DFT results

We ran r2SCAN on Al$_{3}$In$_{4}$NAs$_{6}$ [R3m] (+1.5% equibiaxial strain in (0001)) and found that its length of lattice vector a is 4.138 Å, its c-axis length is 69.66 Å, its theoretical density is 4.841 g cm⁻³, its average distance from each atom to its closest neighbor is 2.446 Å, its shortest bond length from As to its first coordination sphere is 2.438 Å and its distance from arsenic to the furthest atom in its first coordination sphere is 2.658 Å.
When C$_{10}$H$_{8}$BrP$_{3}$O$_{2}$ [P2$_{1}$/m] is calculated with TASK, the electron effective mass m* is 2.75 m_e.
We ran r²SCAN+D3(BJ) on GaIn$_{2}$BiTe$_{6}$ [Cm] (remark: doubtful) and found that its directionally averaged hole effective mass (harmonic mean) is 0.554 m_e.
When CoRh [C2/m] is calculated with WC, the magnetic moment per atom is 0.83 μB/atom.
When gadolinium ditelluride [P4/nmm] (+1% strain applied along the [001] axis) is calculated with PET-OMat-S (machine-learned potential), the E$_{strained}$ − E$_{unstrained}$ is 0.797 meV atom⁻¹ and the axial stress under uniaxial loading (tensile positive) is 0.819 GPa.
When TaHf$_{2}$S$_{5}$Te [P3m1] (+1.6% equibiaxial strain in (0001)) is calculated with r²SCAN+D3(BJ) (remark: doubtful), the E$_{strained}$ − E$_{unstrained}$ is 5.411 meV atom⁻¹.
When NiCsO$_{2}$ [Cmcm] (ISPIN = 1) is calculated with SCAN (remark: doubtful: it includes the strain energy of another functional's geometry), the E − E(FM start) is 180.9 meV per Ni atom.
We ran HSE06 on V$_{8}$Ge [I4/mmm] and found that its computed electronic band gap is 0.00 eV.
We ran PBEsol on Ga$_{2}$NiIr$_{2}$Ti$_{3}$Si [Amm2] and found that its formation energy is -0.81 eV per atom.
We ran HSE06 on AgCo$_{2}$ [I4/mcm] and found that its DOS within ~0.2 eV of E$_{F}$ is 0.398 states/eV per atom, its spin polarization near the Fermi level is -33.79 % and its largest local magnetic moment (spin contribution) is 2.161 μB.
We ran MACE-MPA-0 (machine-learned potential) on Co$_{5}$Ir [P-62m] (strained +3.6% in shear between [1-100] and [0001]) and found that its E$_{strained}$ − E$_{unstrained}$ is 3.951 meV atom⁻¹ and its shear stress is 3.026 GPa.
When Al$_{2}$ZnAg$_{2}$S$_{5}$ [Cm] is calculated with PBEsol, the directionally averaged hole effective mass (harmonic mean) is 0.696 m_e.
We ran LDA on C$_{10}$H$_{4}$Cl$_{2}$N$_{4}$Se$_{4}$ [P2$_{1}$/c] (lattice fixed to that of C$_{10}$H$_{4}$Cl$_{2}$N$_{4}$S$_{4}$) and found that its computed electronic band gap is 1.24 eV.
When Au$_{2}$Sr$_{4}$O [P2$_{1}$/m] is calculated with vdW-DF-C09 (remark: doubtful: it includes the strain energy of another functional's geometry), the formation energy is -1.23 eV per atom.
When AlNiPdHf [P6$_{3}$mc] is calculated with SevenNet-0 (machine-learned potential), the volume per atom is 15.8 Å³ per atom.
We ran PBE0 on KRbGeF$_{6}$ [P312] and found that its computed smallest direct gap is 8.932 eV.
We ran r2SCAN on Li$_{2}$SiS$_{2}$Se [Imm2] and found that its directionally averaged hole effective mass (harmonic mean) is 1.306 m_e.
When C$_{18}$H$_{10}$Cl$_{2}$O$_{2}$S$_{2}$ [P-1] (-3.6% strain applied along the [100] axis) is calculated with r²SCAN+D3(BJ), the length of lattice vector a is 3.687 Å, the unit-cell edge length b is 8.809 Å, the c-axis length is 11.33 Å, the theoretical density is 1.785 g cm⁻³, the average distance from each atom to its closest neighbor is 1.266 Å and the shortest bond length from H to its first coordination sphere is 1.080 Å. When C18H10Cl2O2S2 (P-1) is measured, a = 3.861, b = 8.825, c = 11.232 Å (single crystal, 130 K, single-crystal X-ray diffraction, on the paper's own axes).
We ran HSE06 on CdHgSeTe [P3m1] (uniaxial ε_[1-100] = +2.4%, ε$_{⊥}$ = 0) and found that its computed smallest direct gap is 0.154 eV.
We ran r²SCAN+D3(BJ) on SeO2Cl2 [Fdd2] and found that its electron effective mass m* is 0.76 m_e.
When In$_{12}$C$_{2}$P$_{3}$N [P1] is calculated with HSE06, the DOS within ~0.4 eV of E$_{F}$ is 0.217 states/eV per atom.
When C$_{4}$H$_{12}$P$_{10}$S$_{8}$ [P-1] (pressurized to 1 GPa) is calculated with rVV10, the distance from phosphorus to the furthest atom in its first coordination sphere is 2.224 Å and the change in cell volume is -5.827 %.
We ran SevenNet-l3i5 (machine-learned potential) on Mo$_{2}$W$_{3}$Nb$_{3}$ [Cmm2] (uniaxial ε_[100] = +3%, ε$_{⊥}$ = 0) and found that its E$_{strained}$ − E$_{unstrained}$ is 14.67 meV atom⁻¹ and its axial stress under uniaxial loading (tensile positive) is 9.040 GPa.
When Rb2Na3Br5 [C2/m] is calculated with WC, the directionally averaged hole effective mass (harmonic mean) is 1.278 m_e.